First-principles data

CaFeSi2O6 (C2/c) by r2SCAN+D3 → incompressibility 123 GPa; vs experiment: bulk modulus = 117 GPa (monoclinic clinopyroxene, single crystal, 300 K, single-crystal XRD in diamond anvil cell)